Computed values

formula & symmetry & case & theory & volume [Å³/atom] & experiment \\
\hline
InGa$_3$P$_2$Sb$_2$ & Pm, monoclinic & - & r²SCAN & 25.6 & - \\
RbRhTe$_2$ & R$\bar{3}$m, rhombohedral & - & r²SCAN & 29.5 & - \\
BaMnN3 & Cmcm & - & r2SCAN+rVV10 & 14.5 & - \\
Li$_3$BiTe$_4$ & Cmmm, orthorhombic & - & PET-OMAD-S (machine-learned potential) & 25.3 & - \\
ZnCd4SSe4 & Imm2 & - & HISS & 26.5 & - \\
Ag2ZnSiSe4 & I-4 & - & r2SCANh & 24.1 & - \\
CuAu-I-type PtMn & - & +0.8% uniaxial strain along [001] & r2SCAN+rVV10 & 14.6 & unstrained PtMn (P4/mmm): volume 14.66 Å³/atom (diffraction) \\
Ba2Fe2OS2F2 & I4/mmm & - & GGA-PBEsol & 17.1 & volume 18.03 Å³/atom (diffraction) \\
MgNi$_2$Al & P4/mmm, tetragonal & - & GGA-PBEsol & 12.7 & - \\
BiInO3 & Pmc21 & - & GGA-PBEsol & 15.3 & BiInO3 (Pna21): volume 13.99 Å³/atom (diffraction) \\
NaRhSe$_2$ & R$\bar{3}$m, rhombohedral & - & PET-MAD-S 1.6 (machine-learned potential) & 20.3 & - \\
NiAs-type AlAs & P63/mmc & - & SCAN & 18.0 & AlAs (F-43m): volume 22.67 Å³/atom (diffraction) \\
YAlN$_2$ & I$\bar{4}$2d, tetragonal & - & MACE-MPA-0 (machine-learned potential) & 13.0 & - \\
AlGaSeS & Pm, monoclinic & - & LDA & 22.4 & - \\
CdInAlSe$_3$Te & P1, triclinic & +3.6% uniaxial strain along [100] & vdW-DF3-opt2 & 28.9 & - \\
CuAl$_4$GaO$_8$ & R3m, rhombohedral & - & TM & 9.5 & - \\
NaCeS$_2$ & R$\bar{3}$m, rhombohedral & - & GGA-PBEsol & 23.7 & - \\
SnCl3Br & Pmn21 & at 4.5 GPa & LDA & 23.7 & - \\
elpasolite Cs$_2$KScCl$_6$ & - & - & r²SCAN & 32.5 & - \\
MgCdHg2Se4 & I-42m & +0.8% uniaxial strain along [100] & r²SCAN & 28.5 & - \\
AuGeBi & P3m1, trigonal & - & BEEF-vdW & 25.1 & - \\
scheelite strontium tungstate & - & +1.6% uniaxial strain along [110] & PET-MAD-S 1.6 (machine-learned potential) & 14.7 & - \\
Be$_2$Hg$_2$ZnS$_5$ & I$\bar{4}$m2, tetragonal & -2.4% uniaxial strain along [110] & GGA-PBEsol & 19.0 & - \\
Rb$_2$Ga$_2$SiGe & P$\bar{6}$m2, hexagonal & +3% biaxial strain in the (0001) plane & HSE & 31.6 & - \\